compound  symmetry  system  functional  remark  result  experimental value
barium scandium oxide (Ba2ScO4)  I4/mmm  -  r²SCAN  -  V/N 17 Å^3/atom  -
L12 Pd3Fe  -  at a pressure of 2.5 GPa  r2SCAN-L  -  net magnetization 1.1 μ_B/atom  Pd3Fe (Pm-3m) at ambient pressure: saturation moment per atom = 1.1 μB (magnetic induction)
Ga4AlNAs4  R3m  -  GFN1-xTB (tight binding)  -  V/N 21 Å^3/atom  -
Ba2Cu6In  P-3m1  -  HSE  without LO-TO splitting  top zone-centre optical mode 140 cm^-1  -
cubic perovskite strontium metasilicate  -  -0.5% (001) biaxial strain  DFT-LDA  -  E(ε) − E(0) 0.613 meV/atom; average of the two in-plane principal stresses (tension taken as positive) -2.035 GPa  -
cesium mercury selenide (Cs2HgSe2)  C2/m  -  optPBE-vdW  -  me* 0.38 m0  -
strontium calcium platinum oxide (SrCaPt2O6)  C2/m  -  HSE  -  ΔHf -1.6 eV atom⁻¹  -
VPt2SSe5  P3m1  -  BEEF-vdW  doubtful: it relaxed to a cell whose proportions differ from the given one's by over 8%  V/N 23 Å^3/atom  -
hafnium niobium nitride (Hf2Nb3N4)  P-3m1  in the unit cell of Hf2Zr3N4  r²SCAN  -  ⟨dNN⟩ 2.268 Å; average first-shell bond length around the Nb site 2.312 Å  -
zinc mercury telluride (Zn5HgTe6)  P1  -  Stillinger-Weber (force field)  doubtful: it relaxed to a cell whose proportions differ from the given one's by over 8%  bulk modulus 83 GPa  -
Au2Mg  P63/mmc  -  EAM (force field)  without LO-TO splitting  top zone-centre optical mode 310 cm^-1  -
Sn2CdZnCu4S8  C2  +2% (001) biaxial strain  HSEsol  -  calculated Eg 1.2 eV  -